With rVV10, we obtain for C5H13N3O3 in P-1 (-2% biaxial strain in the (001) plane) a volume of 9 Å³/atom. Measurements on unstrained C5H13N3O3 (P-1) find a volume of 9.02 Å³/atom (120 K, diffraction).

With r2SCAN, we obtain for Ag3Pt3Ru2 in Pmm2, No. 25 (remark: doubtful: it includes the strain energy of another functional's geometry) a formation energy per atom of 0.3 eV/atom.

With PBEsol, we obtain for HCoOCl in P63mc, No. 186 (spins up-down-up-down) (remark: doubtful: the gap is so narrow that the bands may be crossed or inverted) a calculated Eg of 0.1 eV.

Calculations on L12 LaSn3 in Pm-3m with PBEsol yield a C44 of 41.32 GPa, a Voigt-Reuss-Hill Poisson ratio ν_VRH of 0.282, an isotropic aggregate VP of 3.699 km/s, a vt (polycrystal) of 2.037 km/s and a Debye temperature derived from elastic moduli of 226.6 K. In experiments on LaSn3 (Pm-3m), the C44 is 33.5 GPa (295 K, inelastic neutron scattering) and the Debye temperature is 205 K (calorimetric, experimental value quoted from Bucher et al.).

Calculations on Ag4In3 in I4/mmm with MACE-MPA-0 (machine-learned potential) yield a formation energy per atom of 0.0 eV/atom.

With rVV10, we obtain for C6H4ClNO in P21 (+2% biaxial strain in the (100) plane, other dimensions held) a calculated lowest direct bandgap of 0.558 eV.

With LAK, we obtain for Cd3Au4Hf2 in P-3m1, No. 164 a D(E) averaged from about 0.2 eV below to about 0.2 eV above EF of 0.395 states/eV per atom.

With PBEsol, we obtain for W2V6Ti3Ta in R-3m, No. 166 (R-3m order with 50% unlike pairs) a K0 of 191 GPa.

With rSCAN, we obtain for TiSnH6 in Fm-3m, No. 225 a D(E) averaged from about 0.2 eV below to about 0.2 eV above EF of 0.784 states/eV per atom, a spin polarization around the Fermi energy of 98.70 % and a maximum atom-resolved spin moment of 1.298 Bohr magnetons.

With HSE06, we obtain for Co3Ir in Imm2, No. 44 (+1.6% biaxial strain in the (001) plane, other dimensions held) a magnetic moment per atom of 1.7 μB/atom.

With r²SCAN0, we obtain for MgPbSn2Se4 in P2/m (+1.8% shear strain between [100] and [010]) a calculated lowest direct bandgap of 0.296 eV.

Calculations on SnAg2MgSe4 in I-42m, No. 121 (-1.5% biaxial strain in the (110) plane) with PBEsol yield a volume of 26 Å³/atom.

Calculations on AgAlKFrCl6 in F-43m, No. 216 with TM yield a formation energy per atom of -1.6 eV/atom.

Calculations on ordered Ba0.5Sr0.5TiSn2O6 in I4mm, No. 107 (+1% biaxial strain in the (001) plane) with PBEsol yield a volume of 13 Å³/atom.

With BLYP, we obtain for WMoB in P4/mbm, No. 127 a formation energy per atom of -0.2 eV/atom.

Calculations on ZrAs2O6F2 in P-3m1, No. 164 (+1.2% uniaxial strain along [0001]) with LMBJ yield a calculated Eg of 5.8 eV.

With OFR2, we obtain for WUB4 in Cmmm, No. 65 (remark: doubtful: it includes the strain energy of another functional's geometry) a formation energy per atom of -0.5 eV/atom.

Calculations on Be2KBO3F2 in R32, No. 155 with PBEsol yield a CBM effective mass of 0.58 m_e.

Calculations on HgNa4P2 in R-3m, No. 166 (+1.5% uniaxial strain along [0001]) with HSE06@PBE yield a calculated lowest direct bandgap of 1.692 eV.

With PET-OMat-S (machine-learned potential), we obtain for ZrW2AlC2 in P63/mmc (remark: without LO-TO splitting) a highest optical phonon frequency at Γ of 600 cm^-1.

Calculations on Ni4Ta3 in I4/mmm, No. 139 (-2% uniaxial strain along [100]) with r2SCAN yield a c-axis length of 19.48 Å, a ρ of 13.52 g cm⁻³, a mean distance to the closest neighbouring atom of 2.574 Å, a shortest Ta–neighbor distance in the first coordination shell of 2.573 Å, a distance from Ta to its farthest first-shell neighbor of 3.182 Å and a mean transverse strain ε_trans of 0.790 %.

With MACE-MPA-0 (machine-learned potential), we obtain for InAlB2As4 in I-42m a formation energy per atom of 0.1 eV/atom.

Calculations on FeCuSb in P4/nmm, No. 129 with HSE06 yield a D(E) averaged from about 0.2 eV below to about 0.2 eV above EF of 0.203 states/eV per atom, a spin polarization around the Fermi energy of 22.46 % and a maximum atom-resolved spin moment of 2.916 Bohr magnetons. Measurements on it find an ordered moment of 1.5 μB (for Fe, neutron powder diffraction).

With PBEsol, we obtain for Rh2AgGe in P4/mmm (P4/mmm order with 33% unlike pairs) a D(E) averaged from about 0.4 eV below to about 0.4 eV above EF of 0.490 states/eV per atom and an energy relative to the Fm-3m ordering of -78.37 meV per atom.

Calculations on C8H10Se4 in P21, No. 4 with rVV10 yield a formation energy per atom of 0.0 eV/atom.

Calculations on ZnSnSSe in P3m1, No. 156 (+1% biaxial strain in the (0001) plane) with rev-vdW-DF2 yield an orientationally averaged effective hole mass (harmonic average) of 0.371 m_e, a strain energy Es of 1.431 meV per atom and a direction-averaged in-plane stress σip (positive for tension) of 0.962 GPa.

Calculations on Ti2Ni6B in Fm-3m with MACE-MPA-0 (machine-learned potential) (remark: without LO-TO splitting) yield a highest optical phonon frequency at Γ of 663 cm^-1.

Calculations on BaAgN in C2/c (+2.4% uniaxial strain along [010]) with HSE06 yield a calculated Eg of 1.3 eV.

With rev-vdW-DF2, we obtain for CrAs2Se6 in R3, No. 146 (+0.8% biaxial strain in the (0001) plane) a D(E) averaged from about 0.2 eV below to about 0.2 eV above EF of 0.492 states/eV per atom, a spin polarization around the Fermi energy of 78.61 %, a maximum atom-resolved spin moment of 2.436 Bohr magnetons, a strain energy Es of 0.371 meV per atom and a direction-averaged in-plane stress σip (positive for tension) of 0.389 GPa.

Calculations on C4H6N2O4 in P-1, No. 2 (at 1 GPa) with optB86b-vdW yield a calculated Eg of 3.0 eV.

With MS1, we obtain for B2 PdMn in Pm-3m, No. 221 (remark: not the ground state) a magnetic moment per atom of 2.3 μB/atom.

With PBEsol, we obtain for ordered Cd0.25Hg0.5Zn0.25Te in R3m, No. 160 (on the lattice of PbHg2ZnTe4) a D(E) averaged from about 0.2 eV below to about 0.2 eV above EF of 0.511 states/eV per atom.